Simulation summary

V<sub>3</sub>S<sub>4</sub>Se<sub>2</sub> [P3m1] by r2SCAN+D3(BJ) => formation enthalpy -1.00 eV/atom
TiAl2 [I41/amd], -1.6% biaxial strain in the (100) plane by r2SCAN => cell volume per atom 15.3 A^3/atom; vs lab value: unstrained TiAl2 (Cmmm): volume 16.09 Å³/atom (diffraction)
As<sub>2</sub>SO<sub>2</sub> [C2], ε<sub>biax</sub> = +4.5% in the (001) plane, all other strains zero by HSE06+D3 => calculated direct gap E<sub>g</sub>,dir 3.880 eV, m<sub>h</sub>* (harmonic average over directions) 1.212 mₑ, E<sub>strained</sub> − E<sub>unstrained</sub> 16.48 meV atom⁻¹, mean in-plane stress (negative in compression) 2.673 GPa
CuAu-type NbIr by HSE12s => density of states within about 0.2 eV of the Fermi energy 0.593 states/eV per atom, average band velocity magnitude at E<sub>F</sub> 8.527 10⁵ m/s
Sr<sub>2</sub>HfNiO<sub>6</sub> [P4/mmm] by LDA => total magnetic moment per atom 0.03 μ_B/atom
CsPCl<sub>6</sub> [F-43m] by PBEsol => Hill shear modulus 1.95 GPa, aggregate Young's modulus Y (VRH) 5.24 GPa, single-crystal elastic constant C11 6.95 GPa, single-crystal elastic constant C12 4.75 GPa, single-crystal elastic constant C44 2.87 GPa
FrLiHgS2 [I-4m2] by r2SCAN => absorption edge at α = 10 μm⁻¹ 2.626 eV, power reflection coefficient at 589 nm 19.81 %, refractive index at 589 nm 2.586, Im(ñ) at 589 nm 0.203, refractive index at 193 nm 2.348, Im(ñ) at 193 nm 1.340
NiZnAs [F-43m] by PBEsol+DMFT => maximum long-time d-shell magnetic moment in the paramagnetic phase 0.049 μ_B, max. d-shell μ<sub>inst</sub> 0.945 μ_B, QP mass enhancement 1.168
Mn<sub>4</sub>Co<sub>2</sub>GaSi [P-4m2], ε<sub>biax</sub> = +2.4% in the (001) plane, all other strains zero by PBEsol (remark: doubtful) => density of states within about 0.2 eV of the Fermi energy 0.574 states/eV per atom, spin polarisation in the vicinity of the Fermi level 87.39 %, maximum atom-resolved spin moment 2.749 μ_B, E<sub>strained</sub> − E<sub>unstrained</sub> 17.23 meV atom⁻¹, mean in-plane stress (negative in compression) 10.01 GPa
IrNi<sub>2</sub>Si<sub>4</sub> [R-3m] by PBEsol (remark: without LO-TO splitting) => highest Γ-point phonon frequency 386 cm^-1
La<sub>2</sub>GeBr<sub>2</sub> [P-3m1], +2.25% shear, axes [1-100] and [11-20] by HSE06+D3 => calculated direct gap E<sub>g</sub>,dir 0.770 eV, m<sub>h</sub>* (harmonic average over directions) 0.785 mₑ, E<sub>strained</sub> − E<sub>unstrained</sub> 1.296 meV atom⁻¹, τ 0.547 GPa
C<sub>10</sub>H<sub>8</sub>ClNO<sub>2</sub>S [P-1] by HSE06+D3 => density ρ 1.501 g/cm^3, mean nearest-neighbor separation 1.189 Å, a-axis lattice constant 7.207 Å, b 8.654 Å, c-axis lattice parameter 9.128 Å, mean radius of the first coordination shell around the chlorine site 1.725 Å
FeGe<sub>2</sub> [C2/m] by r2SCAN (remark: doubtful) => cell volume per atom 14.5 A^3/atom
Al<sub>4</sub>N<sub>2</sub>PSb [Amm2] by WC => formation enthalpy -0.60 eV/atom
S [P3221], at 1 GPa by HSE06+D3 => calculated direct gap E<sub>g</sub>,dir 3.416 eV, m<sub>h</sub>* (harmonic average over directions) 1.466 mₑ
WPt<sub>6</sub>Zn [P4/mmm] by r2SCAN => calculated E<sub>gap</sub> 0.00 eV
Ag<sub>2</sub>FeCuP<sub>2</sub>O<sub>8</sub> [P-4], +3% axial strain along [001] at fixed cross-section by HSE06 (remark: doubtful: it relaxed to a cell whose proportions differ from the given one's by over 8%) => maximum atom-resolved spin moment 3.546 μ_B, E<sub>strained</sub> − E<sub>unstrained</sub> 1.919 meV atom⁻¹, applied uniaxial stress (σ > 0 for tension) 1.433 GPa
PtNi<sub>7</sub> [P-6m2] by MACE-MPA-0 (machine-learned potential) (remark: without LO-TO splitting) => highest Γ-point phonon frequency 262 cm^-1
PdCo2NiGe4 [Pm] by PBEsol => mean distance between the palladium site and the 10 closest atoms 2.632 Å
Mg<sub>2</sub>LaZnP<sub>3</sub> [P6<sub>3</sub>/mmc] by PBEsol => cell volume per atom 22.2 A^3/atom
alpha-CF<sub>4</sub>, pressurized to 4 GPa by HSE06+D3 => calculated E<sub>gap</sub> 12.58 eV
C10H8Br2F2Sb2Pd [P-1] by HSE06 => density of states within about 0.4 eV of the Fermi energy 0.122 states/eV per atom
L12 FePd<sub>3</sub>, pressurized to 5 GPa by HSEsol => total magnetic moment per atom 1.14 μ_B/atom; vs lab value: FePd3 (Pm-3m) at ambient pressure: saturation moment per atom 1.1 μB (magnetic induction)
BaPbAsCl [Pmm2], on the lattice of BaPbPCl by LDA (remark: doubtful) => average band velocity magnitude at E<sub>F</sub> 4.047 10⁵ m/s
VCrB<sub>8</sub> [Pmn2<sub>1</sub>], pressurized to 8 GPa by r2SCAN => density of states within about 0.4 eV of the Fermi energy 0.234 states/eV per atom
TaTi<sub>3</sub>V<sub>6</sub>W<sub>2</sub> [R-3m], R-3m ordering, 12% unlike pairs by PBEsol => formation enthalpy -0.01 eV/atom
Pb<sub>5</sub>MgSeTe<sub>5</sub> [P3m1] by WC => calculated E<sub>gap</sub> 0.49 eV
Cd<sub>4</sub>SSe<sub>2</sub>Te [P4/mmm] by MACE-MPA-0 (machine-learned potential) => formation enthalpy -0.43 eV/atom
NaYV<sub>3</sub>O<sub>8</sub> [P3m1] by PBE+U => a-axis lattice constant 5.885 Å, c-axis lattice parameter 5.270 Å
PtLi<sub>7</sub> [Fm-3m] by PBEsol => formation enthalpy -0.14 eV/atom
HfTi<sub>2</sub>Zn<sub>2</sub>Al<sub>2</sub> [Cm], Cm ordering, 70% unlike pairs by r2SCAN+SOC => calculated E<sub>gap</sub> 0.00 eV
Pb<sub>2</sub>Cd<sub>2</sub>SSe<sub>3</sub> [R3m] by HSE06 => a-axis lattice constant 4.308 Å, c-axis lattice parameter 48.73 Å, density ρ 5.778 g/cm^3, mean nearest-neighbor separation 2.724 Å